Computed values

rock-salt RbF [Fm-3m] by r2SCAN → average volume per atom 22.4 Å^3/atom [expt.: volume = 22.43 Å³/atom (diffraction)]
LaSiO2N [C2/c] by r2SCAN → average volume per atom 14.8 Å^3/atom [expt.: LaSiO2N (P63/mcm): volume = 14.73 Å³/atom (diffraction)]
HfW3C4 [R3m] by r2SCAN → mass per unit volume 15.03 g/cm^3, E_hull (compound itself excluded from the hull) 103 meV/atom, crystal binding energy relative to isolated atoms 7.89 eV per atom, N(E_F) 0.20 per eV per atom
GdLu2Al5O12 [I4122] by r2SCAN+rVV10 → average volume per atom 10.6 Å^3/atom
Pd6Cu3Al [P21/m] by r2SCAN → mass per unit volume 10.33 g/cm^3, E_hull (compound itself excluded from the hull) 35 meV/atom, crystal binding energy relative to isolated atoms 4.31 eV per atom, N(E_F) 0.29 per eV per atom
Zr36Au17C18S [P-6m2] by r2SCAN → mass per unit volume 9.37 g/cm^3, E_hull (compound itself excluded from the hull) 83 meV/atom, crystal binding energy relative to isolated atoms 6.39 eV per atom, N(E_F) 0.70 per eV per atom
Ti2V3C4 [C2/m] by r2SCAN → shear elastic modulus 159 GPa, Young's modulus E 389 GPa
Fe2Cr3O12 [P-1] by r2SCAN+U → net spin moment 0.00 μ_B/atom
BiMg2TaO6 [R3] by r2SCAN → shear elastic modulus 69 GPa, Young's modulus E 177 GPa
Ta4Nb2PdTe [Cmcm] by PBEsol → ΔE_f -0.13 eV per atom
α-V2O5 [Pmmn] by r2SCAN → net spin moment 0.00 μ_B/atom
Pd(SeO3)2 [P-3] by r2SCAN+rVV10 → net spin moment 0.00 μ_B/atom
Zn17Hf18N36 [P3m1] by r2SCAN → shear elastic modulus 85 GPa, Young's modulus E 222 GPa
CsGa3Zr3Te3 [Immm] by r2SCAN+rVV10 → net spin moment 0.00 μ_B/atom
KNaTlGaF6 [P42/mmc] by r2SCAN → ΔE_f -2.85 eV per atom
Pd5Tl3 (1 0 0) [Pbcm] by r2SCAN → work function φ 4.43 eV
HAsO3 [C2/c] by HSE06 → calculated E_g (direct) 4.74 eV
Cs2PdTe2 [C2/m] by HSEsol → calculated E_g (direct) 2.04 eV, bandgap calculated with spin–orbit coupling (SOC) 1.15 eV, mass per unit volume 5.65 g/cm^3, E_hull (compound itself excluded from the hull) -22 meV/atom
BaTb2O4 [C2/m] by r2SCAN → shear elastic modulus 57 GPa, Young's modulus E 147 GPa
LaZr4Ru3Sn [P4/nmm] by PBEsol → average volume per atom 20.9 Å^3/atom
Al5As3S3 [Pna21] by r2SCAN+rVV10 → mass per unit volume 3.04 g/cm^3, E_hull (compound itself excluded from the hull) 32 meV/atom, crystal binding energy relative to isolated atoms 4.25 eV per atom
Sc6Ir2O (1 1 0) [P21/c] by r2SCAN → work function φ 3.18 eV
Li3TlCd6In2Te4Se8 [P-4] by r2SCAN+rVV10 → average volume per atom 29.3 Å^3/atom
Hf2ZrN [P63/mmc] by r2SCAN → mass per unit volume 10.96 g/cm^3, E_hull (compound itself excluded from the hull) 88 meV/atom, crystal binding energy relative to isolated atoms 6.76 eV per atom, N(E_F) 0.83 per eV per atom
LiNiGe [P63/mmc], (10-12) surface, no spin by r2SCAN → surface formation energy 0.84 J m⁻²
Ca2MgScAlSiS8 [P21/m] by r2SCAN → bulk modulus B_0 54 GPa
Fe26Pt3 [R3m] by r2SCAN → net spin moment 2.55 μ_B/atom
LiAsTeO6 (10-10) [P321] by HSE06, with the vacuum from r2SCAN+rVV10 → E_vac − E_CBM (HSE06, most stable face) 6.16 eV
Ta4PtC3 (10-11) [P63/mmc] by r2SCAN → surface formation energy 2.45 J m⁻²
Hg4TeSeS2 [I-42m] by r2SCAN+rVV10 → average volume per atom 28.6 Å^3/atom
Ba2LuZrHO5 [Pmma] by r2SCAN, harmonic → lowest Γ-point optical phonon frequency (r2SCAN, negative if imaginary) 43 cm⁻¹, r2SCAN frequency of the highest-lying Γ phonon before the LO-TO correction 1635 cm⁻¹, DFT (r2SCAN) frequency of the lowest-lying period-doubling lattice mode (imaginary taken as negative) 48 cm⁻¹, frequency of the most unstable phonon mode from r2SCAN (negative, or 0 if all modes are stable) 0 cm⁻¹, max. phonon freq. (r2SCAN) 1635 cm⁻¹, mode-averaged phonon frequency ω_avg from the r2SCAN meta-GGA 324 cm⁻¹
CaCu5-type ThNi5 (21-30) by r2SCAN → surface formation energy 2.21 J m⁻²